First-principles data

Compound  Symmetry  Case  Theory  Remark  Calculated smallest valence-to-conduction band gap at the same k-point [eV]  expt.
Al3PAs2  P3m1, No. 156  -  HSEsol  -  2.993  -
rock-salt AgCl  Fm-3m  (001) surface, 16.8 Å film  HSE06@PBE  -  3.778  bulk AgCl (Fm-3m): smallest direct gap = 5.1 eV (roughly, at an unstated temperature, from the absorption edge)
Pb3S2Se  Imm2  -  HSE06@PBE  -  0.837  -
HfS3  P21/m, No. 11  two-dimensional (2D) nanosheet, 1 layer  vdW-DF2  -  1.258  HfS3 (monoclinic ZrSe3-type, P21/m): smallest direct gap = 2.3 eV (nanostructure, UV-vis-NIR absorption)
stishovite (SiO2)  P42/mnm  (100) surface, 14.7 Å film  PBEsol  -  4.680  bulk SiO2 (P42/mnm): optical gap = 8.75 eV (single crystal, 290 K, optical absorption threshold)
beta-Si3N4  -  (0001) facet, 7.3 Å film  PBE0@PBE  -  4.041  bulk Si3N4 (cubic spinel, Fd-3m): band gap = 4.8 eV (powder, soft X-ray absorption and emission spectroscopy)
CdHg2Zn2Te5  Cm, No. 8  (010) facet, 8.8 Å film  PBE  -  1.575  -
CaMg2Bi2  P-3m1, No. 164  (11-20) facet, 9.5 Å film  HSE06@PBE  -  1.101  -
In2PSb  P3m1, No. 156  (11-20) facet, 8.7 Å film  r²SCAN+rVV10  -  1.374  -
periclase (MgO)  -  -  HSE06@PBE  -  6.465  band gap = 8.0 eV (rock-salt, approximate value)
α-GaF3  -  (10-10) facet, 5.7 Å film  HSE06@PBE  -  6.009  bulk GaF3 (R-3c): band gap = 9.8 eV
wurtzite AlN  -  (10-10) facet, 5.4 Å film  PBE+D3  -  2.777  bulk AlN (2H, P63mc): band gap = 6.2 eV (direct)
NaYF4  R-3m, No. 166  (11-20) facet, 3.9 Å film  PBE  -  6.649  -
HfO2  Pca21  (100) surface, 7.9 Å film  LDA  doubtful: the cells may differ in a second way, such as a distortion that only some of them made, so their differences needn't come from the stated change  3.868  bulk HfO2 (monoclinic, P21/c): smallest direct gap = 5.61 eV (powder, 300 K, diffuse reflectance)
CdZnS2  P3m1, No. 156  (11-20) facet, 5.9 Å film  HSE06@PBE  -  3.333  -
BiSbTe3  P21/m, No. 11  two-dimensional (2D) nanosheet, 2 layers  HSE06@PBE  -  0.748  -
Mg3STe2  P3m1, No. 156  (11-20) facet, 8.7 Å film  HSE06@PBE  -  3.236  -
GaNbO4  Cmmm, No. 65  -  RPBE  -  1.560  -
In2GaAlN4  R3m, No. 160  (11-20) facet, 8.3 Å film  PBE  -  0.657  -
GeHfO4  P21/m, No. 11  (010) facet, 5.8 Å film  PBE  -  4.507  -
SnPtS4  P2/m, No. 10  two-dimensional (2D) nanosheet, 3 layers  HSE06@PBE  -  2.109  -
Hg3S2Te  P3m1, No. 156  (11-20) facet, 4.4 Å film  r²SCAN  -  1.505  -
2H-SnS2  -  -  rev-vdW-DF2  -  1.554  smallest direct gap = 2.88 eV (CdI2 type, single crystal, forbidden direct transitions, optical absorption)
CsLuS2  P63/mmc  -  HSE06@PBE  -  3.899  -
cubic BaF2  -  (111) facet, 7.2 Å film  HSE06  -  7.740  bulk BaF2 (Fm-3m): smallest direct gap = 11.0 eV (far-UV reflectance)
Ge3Si3P4As2  Cm, No. 8  -  HSE06@PBE  -  0.997  -
Ga3AlAs4  Cm  (010) surface, 4.1 Å film  HSE06@PBE  -  2.538  Ga0.75Al0.25As (alloy, F-43m): band gap = 1.81 eV (film, 300 K, direct, reflectivity)
α-cristobalite GeO2  P41212, No. 92  (001) facet, 7.3 Å film  HSE03  -  3.323  bulk GeO2 (rutile, P42/mnm): band gap = 4.68 eV
karrooite (MgTi2O5)  Cmcm, No. 63  (001) facet, 15.2 Å film  r²SCAN+rVV10  -  2.995  bulk MgTi2O5 (pseudobrookite, Cmcm): band gap = 3.4 eV
Li4Cl3Br  R-3m, No. 166  -  PBEsol  -  5.136  -
MoSSe  Cm  -  PBE+D3(BJ)  -  1.358  -
Cd2I3Cl  R-3m, No. 166  two-dimensional (2D) nanosheet, 2 layers  HSE06@PBE  -  2.961  -